First-principles data

Formula  Symmetry  Case  experiment  Method  Remark  Result
pyrite-type ZnO₂ (110)  -  5.2 Å thick  -  mTASK  -  ionisation energy 4.9 eV
Hf₄RuRh₃  I4/mmm  tantalum at the hafnium position (TaHf), 1 out of 16  -  SOGGA  -  substitutional energy 1.2 eV
NdPt  Cmcm  -  volume = 23.51 Å³/atom (diffraction)  MACE-MPA-0 (machine-learned potential)  -  V/N 24 Å³ per atom
Fe₃Pt₆MnNi₂  C2/m  -  -  r2SCAN+rVV10  not the ground state  formation energy from the elements -0.3 eV per atom
Ru₃IrS₈  R-3  -  -  GGA-PBEsol  -  V/N 15 Å³ per atom
Hf₄ZrS₂Se₈  P3m1  neutral zirconium interstitial (Zrᵢ), supercell of 45 atoms  -  rVV10  -  computed E_LUMO − E_HOMO 0.000 eV
Cs₂Cu₂SSe  Amm2  -  -  PET-OMat-S (machine-learned potential)  -  V/N 36 Å³ per atom
zircon-type YVO₄  -  chromium at the yttrium position (Cr_Y), 1 out of 8  undoped YVO4 (I41/amd): band gap = 3.8 eV  HSE  -  computed largest gap near E_F 4.215 eV; computed E_LUMO − E_HOMO 4.215 eV; net spin magnetisation per cell 3 Bohr magnetons; largest local spin magnetic moment μ_spin 2.651 Bohr magnetons
TiNb₂B₂  P4/mbm  -  -  MACE-MPA-0 (machine-learned potential)  -  compression modulus 253 GPa
HfS₂  R-3m  freestanding sheet, N = 4 layers  -  PET-OMat-S+D3(BJ) (machine-learned potential)  -  cleavage energy 0.4 J m⁻²
Cu₄Zn₃Al₂ (10-10)  P-3m1  3.6 Å thick  -  r2SCAN+rVV10  -  N(E) within ~0.2 eV of E_F 0.426 states/eV per atom
ordered LaP₀.₅As₀.₅  R-3m  -  -  GGA-PBEsol  -  N(E) within ~0.2 eV of E_F 0.126 states/eV per atom
Ga₅AlP₄As₂  Cm  neutral vacant arsenic site (VAs), supercell of 36 atoms  -  HSE  -  computed largest gap near E_F 0.975 eV; computed E_LUMO − E_HOMO 0.000 eV
ZrAgAl  P31m  neutral Ag vacancy (next to 6 Al and 3 Zr), 27-atom cell  -  r²SCAN  -  N(E) within ~0.4 eV of E_F 0.533 states/eV per atom
Nb4AlSiC2  P-6m2  (11-20) surface, 4.7 Å film  -  r²SCAN  -  N(E) within ~0.2 eV of E_F 0.415 states/eV per atom
CsRbIrClBr5  Imm2  -  -  AM05  -  N(E) within ~0.4 eV of E_F 0.676 states/eV per atom